First-principles data

| formula | space group | system | experiment | theory | remark | result |
|---|---|---|---|---|---|---|
| WC | Cmcm | ε_[100] = -3.6%, uniaxial | - | RPBE | - | density of states within about 0.2 eV of the Fermi level 0.400 states/eV per atom; mean Fermi velocity 7.606 10⁵ m/s |
| MnAu2F6 | P42/mnm | - | - | r²SCAN | - | net magnetic moment 0.33 μB/atom |
| AlGa2P3 | I-4m2 | (001) in-plane biaxial strain of -2.4% | - | GGA-PBE | - | strain normal to the (001) plane 2.104 % |
| PbCaH4 | P-6m2 | - | - | WC | - | density of states within about 0.2 eV of the Fermi level 0.058 states/eV per atom |
| CSi7 | Pm | - | - | GFN1-xTB (tight binding) | - | calculated band gap 0.00 eV |
| Ge7SeTe6 | R3 | - | - | r²SCAN | - | calculated smallest direct gap 0.866 eV |
| Cr3Se4 | C2/m | non-spin-polarized | - | LDA | - | volume 15.2 Å³/atom |
| rock salt NbC | - | (001) in-plane biaxial strain of +0.8% | unstrained NbC (Fm-3m): volume 11.16 Å³/atom (diffraction) | PET-MAD-S 1.6 (machine-learned potential) | - | volume 11.5 Å³/atom |
| ordered Mg0.2Zn0.8S0.8Se0.2 | R3m | ε_[0001] = +1.5%, uniaxial | - | MACE-MPA-0 (machine-learned potential) | - | energy relative to the unstrained cell 1.521 meV/atom; uniaxial stress, positive in tension 1.514 GPa |
| Pt3Ti3Ge2Si | P3m1 | (0001) in-plane biaxial strain of +1% | - | GGA-PBE | - | energy relative to the unstrained cell 3.158 meV/atom; mean in-plane stress, positive in tension 2.835 GPa |
| ordered AlTa0.5Nb0.5O4 | Cm | (001) in-plane biaxial strain of -1% | - | GGA-PBE | doubtful | mean electron effective mass 2.86 m_e |
| ordered GaP0.25As0.25Sb0.5 | Cm | (001) in-plane biaxial strain of -3% | - | GGA-PBE | - | energy relative to the unstrained cell 16.95 meV/atom; mean in-plane stress, positive in tension -3.525 GPa |
| ZrLi4S3O | Cmc21 | ε_[100] = -1.6%, uniaxial | - | PET-MAD-S 1.6 (machine-learned potential) | - | volume 17.4 Å³/atom |
| Ru6Rh7Co | P3m1 | -1% biaxial strain in the (0001) plane | - | GGA-PBE | - | density of states within about 0.4 eV of the Fermi level 1.195 states/eV per atom; spin polarisation near the Fermi level -0.80 %; largest spin moment on one atom 1.512 μB; energy relative to the unstrained cell 5.280 meV/atom; mean in-plane stress, positive in tension -5.942 GPa |
| ZnSiO3 | R32 | -3% uniaxial strain along [0001], other dimensions held | - | GGA-PBEsol | doubtful | hole mass (harmonic mean over directions) 1.264 m_e |
| EuSrSeTe | R3m | -3% uniaxial strain along [0001] | - | GGA-PBE | - | volume 32.6 Å³/atom |
| TaWMo2Ge4Si4 | Imm2 | at 5 GPa | - | GGA-PBE | - | lattice constant a 4.622 Å; lattice constant b 9.245 Å; lattice constant c 8.087 Å; density 9.222 g/cm³; mean distance to the nearest neighbour 2.647 Å; shortest distance from Ge to its first shell of neighbours 2.650 Å |
| CuCoHf2 | P4/mmm | - | - | r²SCAN | - | formation energy -0.18 eV/atom |
| Sn5Cu2Ag5 | P3m1 | - | - | rev-vdW-DF2 | - | formation energy 0.15 eV/atom |
| TiO2 | Fd-3m | (001) in-plane biaxial strain of +2.25% | unstrained TiO2 (anatase, I41/amd): band gap 3.23 eV | rSCAN | - | calculated band gap 3.86 eV |
| InF3 | R-3c | - | band gap 8.2 eV | PBE0@PBE | - | calculated smallest direct gap 7.209 eV |
| V6Sr4O13 | I-43m | - | - | PBE+U | - | formation energy -2.65 eV/atom |
| GeSb2Se4 | I-4m2 | - | - | GGA-PBE | - | lowest optical phonon at the zone centre (negative if imaginary) -133.0 cm⁻¹ |
| PbSe | - | freestanding sheet, uniaxial strain of +0.5% in the sheet plane, transverse to the shortest primitive vector | - | GGA-PBEsol | - | ionization energy 4.41 eV |
| NiFe3B2 | Fmm2 | ε_[001] = -2%, uniaxial | - | GGA-PBEsol | - | volume 8.6 Å³/atom |
| ordered MoS0.5Se0.5Te | Cm | - | - | rVV10 | - | volume 23.2 Å³/atom |
| MoCrTa2P4 | Pm | - | - | GGA-PBE | doubtful | density 8.810 g/cm³; mean distance to the nearest neighbour 2.440 Å; lattice constant a 5.729 Å; lattice constant b 3.313 Å; lattice constant c 6.294 Å; β of the conventional cell 90.21 ° |
| perovskite RbMnF3 | Pm-3m | - | - | WC | - | largest spin moment on one atom 4.302 μB |
| KNaBi2Hf4O12 | Pmm2 | - | - | SevenNet-l3i5 (machine-learned potential) | - | volume 14.3 Å³/atom |
| GeSi2 | Imma | at a pressure of 4.5 GPa | - | PET-OMat-S (machine-learned potential) | - | volume 20.3 Å³/atom |
| NiPtCu2 | Cmmm | - | - | EAM (force field) | - | volume 11.7 Å³/atom |
| PbHgSSe | R3m | - | - | PW91 | - | volume 32.3 Å³/atom |